DFT results

Compound & Symmetry & Case & Theory & Remark & Volume per atom [Å^3/atom] & expt. \\
\hline
Ba₂ZnCd intermetallic & Imm2, no. 44 & - & DFT (r2SCAN) & - & 34.3 & - \\
SnZrBr₆ (tin zirconium bromide) & C2/m, no. 12 & - & HSE06+D3 & - & 34.5 & - \\
Ti₆Ge₂Ta & P-62m, no. 189 & - & HISS+SOC & - & 16.8 & - \\
TaMoN₂ (tantalum molybdenum nitride) & P-3m1, no. 164 & - & MACE-MPA-0 (machine-learned potential) & - & 10.5 & - \\
ReF6 & R-3 & - & r2SCAN+D3(BJ) & - & 13.8 & - \\
BeCu₂GeS₄ & I-4, no. 82 & -0.5% biaxial strain in the (001) plane & PET-OMat-S+D3(BJ) (machine-learned potential) & - & 16.7 & - \\
C₇H₉N & C2/c, no. 15 & at 6 GPa & r2SCAN+D3(BJ) & doubtful: the cell isn't fully relaxed & 6.8 & C7H9N (C2/c) at ambient pressure: volume = 9.41 Å³/atom (150 K, diffraction) \\
Au₄Si (gold silicide) & I4/m, no. 87 & - & DFT (r2SCAN) & - & 17.3 & - \\
IrSi₄O₁₀ & P4/ncc, no. 130 & - & rVV10 & - & 14.0 & - \\
TiVO₄ (titanium vanadium oxide) & Pmmm, no. 47 & - & MACE-MPA-0 (machine-learned potential) & - & 10.6 & - \\
CaAu₅Pb₂ intermetallic & Immm, no. 71 & - & DFT (PBEsol) & - & 22.6 & - \\
C₂N₂S₂Se & Pnma, no. 62 & - & MACE-MPA-0+D3(BJ) (machine-learned potential) & - & 19.9 & volume = 20.37 Å³/atom (diffraction) \\
Sc₈Fe₃RuPd₄ intermetallic & I4/mmm, no. 139 & -0.5% uniaxial strain along [001] & DFT (PBEsol) & - & 16.0 & - \\
pentlandite-type Co₉Se₈ & - & - & DFT (PBEsol) & - & 15.4 & - \\
Ag₁₂In₃Sn intermetallic & Im-3m, no. 229 & - & DFT (r2SCAN) & - & 18.5 & - \\
IrCo₆Ni₅ intermetallic & Cmmm, no. 65 & - & DFT (PBEsol) & - & 10.8 & - \\
MnZnF₄ (manganese zinc fluoride) & C2/c, no. 15 & - & r2SCAN50 & - & 11.2 & - \\
B₂PN & P-6m2, no. 187 & Pmm2 order with 0% unlike pairs & r2SCAN+rVV10 & - & 12.3 & - \\
CuAl₆Sb₂ (copper aluminum antimonide) & P-62m, no. 189 & - & DFT (PBEsol) & - & 19.1 & - \\
K2NiF4-type Ca2SiO4 & I4/mmm & at 4 GPa & PET-OMat-S+D3(BJ) (machine-learned potential) & - & 10.4 & Ca2SiO4 (P21/c) at ambient pressure: volume = 12.38 Å³/atom (diffraction) \\
C₄HClN₂S₂ & P2₁/c, no. 14 & at 1 GPa & PET-OMat-S+D3(BJ) (machine-learned potential) & - & 15.0 & C4HClN2S2 (P21/c) at ambient pressure: volume = 16.40 Å³/atom (100 K, diffraction) \\
Mg₄P₂ClI & R-3m, no. 166 & - & DFT (PBEsol) & - & 21.5 & - \\
A15 Mo₃Pt & - & -2% biaxial strain in the (001) plane & MS1 & - & 14.9 & unstrained Mo3Pt (Pm-3n): volume = 15.50 Å³/atom (diffraction) \\
Hg₄SSe₂Te & Pmm2, no. 25 & - & DFT (r2SCAN) & - & 30.2 & - \\